Computed values

With r²SCAN+D3(BJ), we obtain for InGaS₂ in C2/m a conduction-band effective mass of 0.21 m0.

With HSE, we obtain for Y₂CdZnAs₂O₂ in P4̄m2 a conduction-band effective mass of 0.99 m0.

Calculations on K₂PbW₂O₈ in R3̄m with vdW-DF (remark: doubtful) yield a conduction-band effective mass of 2.15 m0.

With GGA-PBEsol, we obtain for KAgHfS₃ in Cmcm (remark: doubtful) a conduction-band effective mass of 0.62 m0.

Calculations on Fe₄TeSe₃S₄ in Cm with GGA-PBEsol (remark: doubtful: the gap is so narrow that the bands may be inverted) yield a conduction-band effective mass of 1.64 m0.

Calculations on BeAg₂I₄ in I4̄2m with DFT-LDA yield a conduction-band effective mass of 0.23 m0.

Calculations on Cd₃Zn₂S₅ in Cm with GGA-PBEsol yield a conduction-band effective mass of 0.13 m0.

With r²SCAN, we obtain for KLi₂LuSb₂ in P3̄m1 (remark: doubtful) a conduction-band effective mass of 0.57 m0.

Calculations on Tl₂ReCl₂Br₄ in C2/m with GGA-PBEsol (remark: not the ground state) yield a conduction-band effective mass of 0.96 m0.

Calculations on AcZnPO in P4/nmm with r²SCAN yield a conduction-band effective mass of 0.25 m0.

With HSE, we obtain for Fr₃HBrF in C2/m a conduction-band effective mass of 0.48 m0.

Calculations on Zn₁₂Sb₅As₃O₂₄ in P1 with TM yield a conduction-band effective mass of 1.84 m0.

Calculations on HgGaAlS₃Se in P1 with WC yield a conduction-band effective mass of 0.19 m0.

With r²SCAN, we obtain for ScAg₂InO₄ in P3̄m1 a conduction-band effective mass of 0.40 m0.

Calculations on SnHg3Se4 in Pmn21 with GGA-PBEsol yield a conduction-band effective mass of 0.31 m0.

Calculations on LiZn2GaSe4 in I-42m with PBEsol+U yield a conduction-band effective mass of 0.16 m0.

Calculations on Zn₄Te₃Se in I4mm with r²SCAN+rVV10+SOC yield a conduction-band effective mass of 0.27 m0.

With r²SCAN, we obtain for Cd₂SiF₈ in C2/m a conduction-band effective mass of 0.52 m0.

Calculations on an ultrathin sheet of ScInS₃ in P2₁/m (N = 2 layers) with HSEsol yield a conduction-band effective mass of 0.64 m0.

Calculations on Cs2MoOBr5 in I4mm with DFT-LDA yield a conduction-band effective mass of 1.46 m0.

Calculations on Pb₄CdS₂Se₃ in Cm with GAM (remark: doubtful) yield a conduction-band effective mass of 0.17 m0.

Experiment gives CdSe (F-43m) an electron mass of 0.119 m_e (film, doped, 10.5 nm, 4.2 K, cyclotron resonance). With GLLB-SC, we obtain for zinc-blende CdSe in F4̄3m a conduction-band effective mass of 0.09 m0.

With optPBE-vdW, we obtain for BaCa₂MgSn₂O₈ in P3̄ a conduction-band effective mass of 0.40 m0.

Calculations on In3AlP2SbAs in Cm with r²SCAN yield a conduction-band effective mass of 0.08 m0.

Calculations on Al₅As₃PSb in Cm with r²SCAN (remark: doubtful) yield a conduction-band effective mass of 0.33 m0.

Calculations on TaRuFeAl in F4̄3m with r²SCAN+rVV10 yield a conduction-band effective mass of 0.24 m0.

With HSE, we obtain for Tl₂ZrBr₆ in C2/m a conduction-band effective mass of 1.55 m0.

Calculations on Zr2TiPt2NiGe3 in Imm2 with GGA-PBEsol yield a conduction-band effective mass of 0.98 m0.

With rVV10, we obtain for Ca₂MnBr₆ in C2/m (remark: doubtful) a conduction-band effective mass of 2.07 m0.

With HSE12+SOC, we obtain for Li2TlAsS4 in I-42m a conduction-band effective mass of 0.79 m0.

Calculations on an ultrathin sheet of WMoS₃Te in Pm (1 monolayer) with rev-vdW-DF2 yield a conduction-band effective mass of 0.53 m0.

With r²SCAN+D3(BJ), we obtain for Zr₂Br₃ClI₄ in P1 (remark: doubtful) a conduction-band effective mass of 2.47 m0.